Calculated properties

With r²SCAN+SOC, we obtain for the (100) facet of CeRuAsO (space group P4/nmm) (8.1 Å film) a magnetic moment of 0.23 μB/atom.
Calculations on HfSnS2Se2 (space group P3m1) with HSE06+D3(BJ) yield a calculated widest gap near the Fermi level of 1.232 eV and a calculated gap between filled and empty levels of 1.232 eV.
With MACE-MPA-0 (machine-learned potential), we obtain for ordered Zr0.2Ti0.8Fe (space group P4/mmm) an elastic constant C44 of 59.80 GPa, a Poisson's ratio (Hill average) of 0.304, a longitudinal speed of sound in a polycrystal of 6.322 km/s, a transverse speed of sound in a polycrystal of 3.356 km/s and an elastic Debye temperature of 468.8 K.
With DFT-r2SCAN, we obtain for a thin (001)-oriented layer of Pd-Au-Cu-Zn compound PdAu2Cu2Zn2 (about 12 Å thick (on the ordered crystal's own axes), with In for the outermost Au) a calculated band gap of 0.00 eV.
Calculations on chalcopyrite AgInS2 (space group I-42d) with DFT-r2SCAN yield a calculated widest gap near the Fermi level of 0.726 eV and a calculated gap between filled and empty levels of 0.726 eV. When it is measured, the band gap is 1.87 eV (300 K).
With DFT-HSE06, we obtain for the (001) facet of lutetium bismuth oxide (LuBiO4) (space group P2/c) (8.1 Å film) a calculated smallest direct gap of 2.473 eV.
Calculations on Ti4Ni4GeSi3 (space group Pm) with revTPSS (remark: doubtful: the average over energy may be far from the value at the Fermi level itself, and can even change the other way) yield a density of states within about 0.4 eV of the Fermi level of 0.518 states/eV per atom.
With vdW-DF-cx, we obtain for I_{i} (q = 0) in RuI3 (ruthenium(III) iodide) (space group P63/mcm) (24-atom cell, I-rich) (remark: doubtful: it includes the strain energy of another functional's geometry) a formation energy of 0.98 eV.